Simulation summary

We ran PET-OMat-S (machine-learned potential) on GaIn3N2As2 [Cmm2, #35] (remark: without LO-TO splitting) and found that its ω_max(Γ) is 427 cm^-1.

When SnPt2Ca2 [Immm, #71] is calculated with PET-MAD-S 1.6 (machine-learned potential) (remark: without LO-TO splitting), the ω_max(Γ) is 204 cm^-1.

We ran r²SCAN on Mg3Cd2HgSe6 [P3m1] (remark: without LO-TO splitting) and found that its ω_max(Γ) is 314 cm^-1.

When strontium orthosilicate [Fddd, #70] is calculated with PBE0+SOC (remark: without LO-TO splitting), the ω_max(Γ) is 907 cm^-1.

We ran PET-OMat-S (machine-learned potential) on InPt2Fe [P4/mmm, #123] (remark: not the ground state; without LO-TO splitting) and found that its ω_max(Γ) is 226 cm^-1.

We ran GGA-PBEsol on AlWNbTi [P4mm, #99] (pressurized to 7.5 GPa) (remark: without LO-TO splitting) and found that its ω_max(Γ) is 333 cm^-1.

We ran r²SCAN on AlGa2PAs2 [Imm2, #44] (remark: without LO-TO splitting) and found that its ω_max(Γ) is 419 cm^-1.

When Ir2Zr2Ca [I4/mmm, #139] is calculated with r²SCAN (remark: without LO-TO splitting), the ω_max(Γ) is 234 cm^-1.

When 3R-CuLaO2 is calculated with r²SCAN (remark: without LO-TO splitting), the ω_max(Γ) is 650 cm^-1. In experiments on it, the highest zone-centre phonon is 652 cm⁻¹ (3-layer polytype, powder, Raman).

We ran r²SCAN on Ag2RbFrTe2 [P-3m1, #164] (using the FrKAg2Te2 cell parameters) (remark: without LO-TO splitting) and found that its ω_max(Γ) is 132 cm^-1.

When InNaRb2Cl4 [P2/m, #10] is calculated with r²SCAN (remark: without LO-TO splitting), the ω_max(Γ) is 167 cm^-1.

When WTa2O8 [Cm, #8] is calculated with r²SCAN (remark: without LO-TO splitting), the ω_max(Γ) is 998 cm^-1.